Simulation summary

Formula & Space group & Method & Remark & Result & observed \\
\hline
CsYS$_2$ & R$\bar{3}$m & LDA & - & calculated bandgap 1.81 eV & - \\
Ta$_3$As & Pm$\bar{3}$n & r2SCAN & - & volume 16.9 Å³ per atom & Ta3As (C2/c): volume = 17.00 Å³/atom (diffraction) \\
NaAg2Cl3 & I4/mmm & HSEsol & - & calculated bandgap 2.70 eV & - \\
HfGeS & P4/nmm & MVS & doubtful & density of states N(E) averaged over approximately E$_F$ ± 0.4 eV 0.071 states/eV per atom & - \\